B₄ReTh in Cmmm by r²SCAN -> calculated VBM–CBM gap 0.00 eV
wolframite InTaO4 in P2/c, on the lattice of YTaO4 by HSE06@PBE -> calculated VBM–CBM gap 4.83 eV
InSe, sheet by rSCAN -> calculated VBM–CBM gap 1.90 eV
ILi in P6₃/mmc by GW (G0W0@PBE) -> calculated VBM–CBM gap 5.90 eV [experimental value: ILi (Fm-3m): band gap = 5.9 eV]
Cd2ZnSeTe2 in P3m1, +0.8% biaxial strain in the (10-10) plane by GGA-PBE (remark: doubtful: the gap is so narrow that the bands may be crossed or inverted) -> calculated VBM–CBM gap 0.13 eV
AlInN₆Y₄ in P3m1 by HSE06@PBE -> calculated VBM–CBM gap 1.98 eV
AlPt₃ in Pm3̄m, ε_biax = -0.8% in the (001) plane by r²SCAN -> calculated VBM–CBM gap 0.00 eV
O₂PbSn, sheet, +1.5% uniaxial strain along the shortest lattice vector, other dimensions fixed by HSE -> calculated VBM–CBM gap 3.25 eV
CdMgO₄Zn₂ in Cm, ε_[010] = -3%, uniaxial by GGA-PBEsol -> calculated VBM–CBM gap 0.72 eV
CeRhIn5 in P4/mmm by GGA-PBEsol -> calculated VBM–CBM gap 0.00 eV [experimental value: band gap = 0 eV (a metal, no gap)]
As₂GaSn in R3̄m, at p = 7.5 GPa by r²SCAN -> calculated VBM–CBM gap 0.00 eV
Ga₃InSSe₃ in P3m1, at p = 1.5 GPa by HSE06@PBE -> calculated VBM–CBM gap 1.38 eV
Na2CuF4 in P21/c, +0.75% biaxial strain in the (100) plane by GGA-PBEsol -> calculated VBM–CBM gap 0.90 eV
Na2TaNbO6 in Pmm2, at 3 GPa by LAK -> calculated VBM–CBM gap 2.58 eV
Mg2YSbO2 in I4/mmm, at 4 GPa by GGA-PBE -> calculated VBM–CBM gap 0.00 eV
cubic perovskite O₃SrZr by GW (G0W0@LDA) -> calculated VBM–CBM gap 5.18 eV
α-quartz O₂Si, at p = 4.5 GPa by HSE06@PBE -> calculated VBM–CBM gap 8.21 eV [experimental value: O2Si (quartz, P3121) at ambient pressure: band gap = 9.0 eV (approximate)]
O₂Ti-II in Pbcn, ε_[001] = +1%, uniaxial by PBEsol0 -> calculated VBM–CBM gap 4.87 eV [experimental value: O2Ti (Pbcn): optical gap = 3.18 eV (nanostructure, roughly, taken as an indirect gap, at an unstated temperature, by EELS and diffuse reflectance, on a nanocrystalline powder)]
fluorite-type Al₂Cu in Fm3̄m, ε_biax = -3% in the (001) plane by r²SCAN -> calculated VBM–CBM gap 0.00 eV [experimental value: unstrained Al2Cu (Al2Cu type, I4/mcm): band gap = 0 eV (a metal, no gap)]
NPTi₂ in P4/mmm by LDA -> calculated VBM–CBM gap 0.00 eV
GaS₃Zr₂ in P3̄m1, at p = 0.5 GPa by GGA-PBEsol -> calculated VBM–CBM gap 0.00 eV
wurtzite ZnS in P63mc, +1.6% uniaxial strain along [11-20] by GGA-PBEsol -> calculated VBM–CBM gap 2.10 eV [experimental value: unstrained ZnS (2H, P63mc): band gap = 3.91 eV (2 K, gap at Gamma)]
ordered SnSe₀.₅Te₀.₅ in Pmn2₁, in the unit cell of Ge₂SeTe by HSE -> calculated VBM–CBM gap 0.00 eV
Al₄P₂SeTe in Fmm2, at p = 1.5 GPa by GGA-PBEsol -> calculated VBM–CBM gap 0.00 eV